Calculated properties

Calculations on Pt3Fe (P4/mmm, #123) (+0.8% strain applied along the [100] axis) with PET-OMat-S (machine-learned potential) yield a cell volume per atom of 15 Å³ per atom. When unstrained Pt3Fe (Pm-3m) is measured, the volume is 14.42 Å³/atom (diffraction).
Calculations on Sn3GeSi3 (Cm, #8) (+1.5% [001]/[010] shear strain) with PET-OMAD-S (machine-learned potential) yield a ΔE vs. the undeformed cell of 0.548 meV/atom and a shear stress τ of 0.450 GPa.